| Crystal | Symmetry | System | Method | Remark | Result | measured |
|---|---|---|---|---|---|---|
| CoNiGe₄ | R3̄m, rhombohedral | - | GGA-PBE | - | N(E) within ~0.4 eV of EF 0.357 states/eV per atom | - |
| LaYGe4 | P6/mmm | 2 + 2 superlattice | r²SCAN | - | theoretical density 6.265 g/cc; average nearest-neighbor distance 2.780 angstrom; unit cell dimension a 4.395 angstrom; lattice parameter c 16.42 angstrom; mean interatomic distance between lanthanum and its 12 nearest neighbouring atoms 3.326 angstrom; mean interatomic distance between yttrium and its 12 nearest neighbouring atoms 3.203 angstrom | - |
| TiGaAl₂As₄ | P4̄m2, tetragonal | - | PET-OMat-S (machine-learned potential) | - | volume per atom 24 Å³ per atom | - |
| ZrSSe | - | sheet, two layers, turned 180°, S over Zr | LDA | doubtful | E_vac − E_CBM 5.6 eV | - |
| Ge₄S₄Se₃Te | P3m1, trigonal | - | revPBE+D3(BJ) | doubtful: it includes the strain energy of another functional's geometry | formation energy per atom -0.3 eV/atom | - |
| germanium monoselenide (GeSe) | - | 2D form, parallel-stacked bilayer, Ge on top of Ge | rev-vdW-DF2 | doubtful | IP 5.9 eV | - |
| Cd₂ZnS₃ | P3m1, trigonal | - | HSE03 | - | theoretical bandgap energy 2.2 eV | - |
| LiLaCdSbAs | Pmmm, orthorhombic | superlattice with 2/2 periodicity | r²SCAN | - | mean interatomic distance between antimony and its 5 nearest neighbouring atoms 2.886 angstrom | - |
| FeCoPdPtB₄ | P1, triclinic | superlattice with 2/2 periodicity | vdW-DF-cx | - | N(E) within ~0.4 eV of EF 0.305 states/eV per atom | - |
| Ge4S2TeSe | Pm | 1 + 1 superlattice | GGA-PBEsol | - | mean interatomic distance between tellurium and its 6 nearest neighbouring atoms 2.899 angstrom; mean interatomic distance between selenium and its 6 nearest neighbouring atoms 2.833 angstrom | - |
| SrO2 | I4/mmm | - | r²SCAN | doubtful | direction-averaged hole mass mh (harmonic mean) 2.400 m0 | - |
| tungsten disulphide (WS₂) | - | 2D form, 2L, parallel, top-layer S over bottom-layer W | rev-vdW-DF2 | - | theoretical bandgap energy 1.4 eV | - |
| InGaAl₂N₄ | P3m1, trigonal | superlattice with 1/1 periodicity | PBE0@PBE | - | theoretical bandgap energy 3.2 eV | - |
| molybdenum(IV) sulfide (MoS₂) | - | 2D form, double layer, interlayer rotation 180°, S–S eclipsed across the interface | rSCAN | - | E_vac − E_CBM 4.3 eV | - |
| rutile titania | - | - | GGA-PBEsol | - | volume per atom 10 Å³ per atom | volume 10.39 Å³/atom (diffraction) |
| WSSe | P-6m2 | - | PBE+D3(BJ) | doubtful | static dielectric constant ε0 13 | - |
| MnFe₂Co | P6̄m2, hexagonal | - | GGA-PBE | doubtful | unit cell dimension a 2.485 angstrom; lattice parameter c 7.992 angstrom; theoretical density 8.765 g/cc; average nearest-neighbor distance 2.446 angstrom; mean interatomic distance between manganese and its 12 nearest neighbouring atoms 2.459 angstrom | - |
| Rh₂SiGe | P2₁/c, monoclinic | superlattice with 2/2 periodicity | r²SCAN | - | formation energy per atom -0.7 eV/atom | - |
| Nb₆IrAu | Pm3̄, cubic | superlattice with 1/1 periodicity | vdW-DF-cx | doubtful: it includes the strain energy of another functional's geometry | formation energy per atom -0.3 eV/atom | - |
| SnPbZrRuO₆ | R3m, rhombohedral | superlattice with 2/2 periodicity | GGA-PBE | - | volume per atom 14 Å³ per atom | - |
| SnPbGeSi | P-4m2 | 2 + 2 superlattice | SevenNet-0 (machine-learned potential) | - | bulk elastic modulus 51 GPa | - |
| AuInSe₂ | - | 2D form, double layer, interlayer rotation 180°, Au at the Se top site | PBE+D3(BJ) | - | N(E) within ~0.2 eV of EF 0.153 states/eV per atom; interlayer binding energy of the bilayer 0.347 J/m^2 | - |
| SiGeS4 | Pbcm | 2 + 2 superlattice | r²SCAN+rVV10 | - | theoretical bandgap energy 2.5 eV | - |
| Pb₂Sn₂SeSTe₂ | P4/mmm, tetragonal | superlattice with 1/1 periodicity | PET-MAD-S 1.6 (machine-learned potential) | - | single-crystal elastic constant C44 11.43 GPa | - |
| yttrium monochloride (YCl) | - | 2D form, double layer, interlayer rotation 180°, Cl at the Y top site | PBE+D3(BJ) | - | interlayer binding energy of the bilayer 0.230 J/m^2 | - |
| molybdenum ditelluride (MoTe₂) | - | 2D form | vdW-DF-cx | - | E_vac − E_CBM 3.9 eV | - |
| Ti₂SiGe | Pmmm, orthorhombic | - | GGA-PBE | - | N(E) within ~0.4 eV of EF 0.662 states/eV per atom | - |
| CoRhNi₂Cu₂ | P3m1, trigonal | superlattice with 1/1 periodicity | GGA-PBE | - | magnetic moment per atom 0.5 μB/atom | - |
| Na2GaAlO4 | P-3m1 | - | HSE06@PBE | - | theoretical bandgap energy 2.8 eV | - |
| HgAs₂ | I4₁22, tetragonal | - | PET-OMAD-S (machine-learned potential) | - | volume per atom 25 Å³ per atom | - |
| Mn₂Pt₃Ni₃ | Pmmm, orthorhombic | - | GGA-PBEsol | - | formation energy per atom -0.2 eV/atom | - |
| Pt₂GeSi | Pmn2₁, orthorhombic | - | GGA-PBEsol | - | unit cell dimension a 3.626 angstrom; b lattice parameter 5.710 angstrom; lattice parameter c 6.001 angstrom; theoretical density 13.12 g/cc; average nearest-neighbor distance 2.458 angstrom; mean interatomic distance between platinum and its 10 nearest neighbouring atoms 2.703 angstrom | - |